Measurements on AsGa (P63mc) find a highest zone-centre phonon of 267 cm⁻¹ (nanostructure, Raman scattering at room temperature). When wurtzite AsGa (uniaxial [1-100] strain of -2.4%, laterally clamped) is calculated with GFN1-xTB (tight binding) (remark: without LO-TO splitting), the highest Γ-point phonon frequency is 230 cm-1. When Nb2CN in Pmm2 (-1% biaxial strain in the (100) plane) is calculated with DFT-PBE, the V/N is 11.1 Å³ per atom. We ran PET-OMat-S (machine-learned potential) on beta-quartz O2Si (under uniaxial strain of +0.75% in the [1-100] direction) and found that its strain-induced change in total energy is 0.318 meV atom⁻¹ and its uniaxial stress (tension positive) is 0.968 GPa. We ran LAK on Ag2AuSn3 in Fmm2 (remark: doubtful) and found that its near-Fermi-level density of states (DOS, window half-width ≈ 0.2 eV) is 0.314 states/eV per atom. We ran DFT (LDA) on AuRb in Pm-3m and found that its calculated energy gap is 0.00 eV. We ran revPBE on CdGe2O6Zn in R3 and found that its V/N is 11.5 Å³ per atom. We ran DFT-PBEsol on Al5Ta in R-3c (under uniaxial strain of +0.75% in the [0001] direction) (remark: doubtful) and found that its strain-induced change in total energy is 0.731 meV atom⁻¹. We ran RPBE+D3 on F4Si in I4/mmm (under an applied pressure of 2 GPa) and found that its harmonic mean of the directional hole effective masses is 2.227 m₀.